Simulation summary

When Ba4Rh2Au2CN (I4/mmm) is calculated with GGA-PBEsol, the elastic stiffness constant C33 is 255.9 GPa, the elastic stiffness constant C44 is 14.58 GPa, the ν_VRH is 0.311, the longitudinal acoustic velocity (polycrystalline average) is 3.571 km s⁻¹, the S-wave velocity of the polycrystalline material is 1.869 km s⁻¹ and the Debye temperature ΘD from the average sound velocity is 214.5 K.
When TiCoCuZn (F-43m) is calculated with r²SCAN, the crystal density is 7.607 g/cm3, the mean NN distance is 2.557 Å, the cell parameter a is 5.904 Å and the average of the 8 shortest interatomic distances from the Cu site is 2.557 Å.
We ran SOGGA11 on Mg2RuPdZn (Imm2) and found that its ΔHf is -0.2 eV/atom.
We ran GGA-PBEsol on IrCuZnGa (I-4m2) (biaxial ε∥ = +1.2%, (001) plane) and found that its near-Fermi-level density of states (DOS, window half-width ≈ 0.2 eV) is 0.319 states/eV per atom, its average electron speed at the Fermi level is 7.204 10⁵ m/s, its ΔE vs. the undeformed cell is 1.450 meV/atom and its mean biaxial stress (tension positive) is 1.631 GPa.
When ZnHfN2 (I41/amd) is calculated with HSE06, the calculated bandgap is 2.1 eV.
When antiperovskite Lu3AlC (Pm-3m) is calculated with GGA-PBEsol, the volume per atom is 21 Å3/atom.
We ran LAK on GaGeSb (P-3m1) (remark: doubtful: it includes the strain energy of another functional's geometry) and found that its ΔHf is -0.1 eV/atom.
When merenskyite (palladium ditelluride) (biaxial ε∥ = -1.5%, (10-10) plane) is calculated with HSE06, the calculated bandgap is 0.0 eV. In experiments on unstrained PdTe2 (P-3m1), the band gap is 0 eV (a metal, no gap).